Formula; Space group; Case; measured; Method; Result
MgSiBi2; P4/mmm; -; -; MS-B86bl; computed band-gap energy 0.00 eV
NbCaB4; No. 191; -; -; PBEsol; bulk elastic modulus 195 GPa
Sn4GeTe5; No. 79; +1% biaxial strain in the (001) plane; -; PET-OMAD-S (machine-learned potential); atomic volume 30.6 Å³/atom
Cu2UP2; No. 164; +2.25% biaxial strain in the (10-10) plane; unstrained Cu2UP2 (P-3m1): ordered moment 2 μB (for U); HISS; "D(E) averaged from about 0.2 eV below to about 0.2 eV above E_F 0.010 states/eV per atom; maximum site-projected spin moment 1.882 μ_B"
Ir3Ru3ZrHf2Sc3; No. 44; -1.5% biaxial strain in the (010) plane; -; BEEF-vdW; D(E) averaged from about 0.4 eV below to about 0.4 eV above E_F 0.336 states/eV per atom
SiS2 (silicon disulfide); No. 12; -; SiS2 (I-42d): volume 21.34 Å³/atom (diffraction); LDA; atomic volume 16.4 Å³/atom
Hg2BeTe3; No. 36; -; -; r2SCAN; "length of lattice vector a 13.21 angstrom; length of lattice vector b 7.645 angstrom; lattice constant c 7.242 angstrom; crystallographic density D_x 7.203 g cm⁻³; mean nearest-neighbour distance 2.578 angstrom"
C8H4Cl2O2; No. 15; -; -; r2SCAN+D3(BJ); "crystallographic density D_x 1.744 g cm⁻³; mean nearest-neighbour distance 1.261 angstrom; length of lattice vector a 16.79 angstrom; length of lattice vector b 3.691 angstrom; lattice constant c 13.81 angstrom; β angle of the conventional unit cell 115.3 deg"